With PBE+D3(BJ), we obtain for a substitutional Se impurity at the I site (SeI) (3-fold site) in ZrTiN2I2 (space group Pmm2, No. 25) (1 in 8) a lattice constant a of 3.559 Å, a lattice constant b of 4.022 Å, a lattice constant c of 9.145 Å, a mean distance from the doped site to its 3 nearest neighbours of 2.722 Å and a change in volume per atom of -1.314 %.
With PBEsol, we obtain for SnPb3S4 (space group Cmmm) a lattice constant a of 8.294 Å, a lattice constant b of 11.72 Å and a lattice constant c of 4.145 Å.
Calculations on Ga substituting for Si (site 1 of 2) in TaNbSi2C4 (space group P3m1) (1 in 8) with PBEsol yield a lattice constant a of 3.229 Å, a lattice constant c of 10.90 Å, a mean distance from the doped site to its 4 nearest neighbours of 2.048 Å and a change in volume per atom of 1.086 %.
With PBEsol, we obtain for a substitutional Sb impurity at the Si site (SbSi) (next to 3 Co, 6 Ru and 2 Si) in RuCoSi (space group P-62m, No. 189) (1 in 9) a lattice constant a of 6.804 Å, a lattice constant c of 2.776 Å, a mean distance from the doped site to its 11 nearest neighbours of 2.609 Å and a change in volume per atom of 3.108 %.
With PBE+D3(BJ), we obtain for a substitutional I impurity at the Te site (ITe) in TaMoS2Te2 (space group P-6m2, No. 187) (1 in 8) a lattice constant a of 3.332 Å, a lattice constant c of 13.13 Å, a mean distance from the doped site to its 3 nearest neighbours of 2.782 Å and a change in volume per atom of 2.178 %.
With PBE, we obtain for fcc Co a lattice constant a of 3.517 Å, a density of 9.000 g/cm³, a mean distance to the nearest neighbour of 2.487 Å and a shortest distance between two atoms of 2.487 Å. In the lab, Co (Fm-3m) shows a = 3.544 Å (β, fcc, 298 K) and a density of 8.8 g/cm³ (fcc, 298 K).
With LDA, we obtain for TaMo4 (space group Fmmm, No. 69) a lattice constant a of 3.141 Å, a lattice constant b of 4.462 Å, a lattice constant c of 22.13 Å, a density of 12.10 g/cm³, a mean distance to the nearest neighbour of 2.691 Å and a shortest distance between two atoms of 2.682 Å.
With PBE, we obtain for SrAl4 (space group I4/mmm) a lattice constant a of 4.450 Å and a lattice constant c of 11.25 Å. Experimentally, it has a = 4.45 Å (D1_3).
Calculations on ordered TiGe0.5Si1.5 (space group C2, No. 5) with PBE yield a lattice constant a of 4.868 Å, a lattice constant b of 8.371 Å, a lattice constant c of 4.954 Å, a density of 4.769 g/cm³, a mean distance to the nearest neighbour of 2.568 Å and a β of the conventional cell of 119.4 °.
Calculations on Ge substituting for P (next to 1 Al, 2 Ga and 1 In) in InGaAl2P4 (space group Pm) (25% Ge) with PBE yield a lattice constant a of 7.144 Å, a lattice constant b of 3.952 Å, a lattice constant c of 6.918 Å, a mean distance from the doped site to its 4 nearest neighbours of 2.519 Å and a change in volume per atom of 3.411 %.
With PBE, we obtain for TiPtSi (space group Pnma) a lattice constant a of 6.368 Å, a lattice constant b of 3.817 Å, a lattice constant c of 7.396 Å, a density of 10.01 g/cm³, a mean distance to the nearest neighbour of 2.483 Å and a shortest distance between two atoms of 2.402 Å. Measurements on it find a = 6.336, b = 3.802, c = 7.337 Å (powder XRD, on the paper's own axes).
With PBEsol, we obtain for W5Ge4Si6 (space group P1) a lattice constant a of 3.246 Å, a lattice constant b of 6.495 Å and a lattice constant c of 10.27 Å.
Calculations on HfSnS4 (space group P3m1, No. 156) with r²SCAN+D3(BJ) yield a lattice constant a of 3.640 Å and a lattice constant c of 11.89 Å.
With PBE, we obtain for alpha-CuInSe2 a lattice constant a of 5.869 Å, a lattice constant c of 11.81 Å, a density of 5.492 g/cm³, a mean distance to the nearest neighbour of 2.500 Å and a shortest distance between two atoms of 2.449 Å. As measured, it has a = 5.789, c = 11.612 Å (chalcopyrite, 298 K) and a density of 5.77 g/cm³ (chalcopyrite).
Calculations on a substitutional Al impurity at the Hg site (AlHg) in MgPtHgSi (space group P63mc, No. 186) (1 in 8) with PBE yield a lattice constant a of 4.142 Å, a lattice constant c of 10.21 Å, a mean distance from the doped site to its 11 nearest neighbours of 2.871 Å and a change in volume per atom of 3.793 %.
Calculations on a substitutional Fe impurity at the Co site (FeCo) (site 3 of 3) in MnCo4Ni3 (space group P-4m2, No. 115) (25% Fe) with PBEsol yield a lattice constant a of 3.510 Å, a lattice constant c of 6.915 Å, a mean distance from the doped site to its 12 nearest neighbours of 2.457 Å and a change in volume per atom of 0.422 %.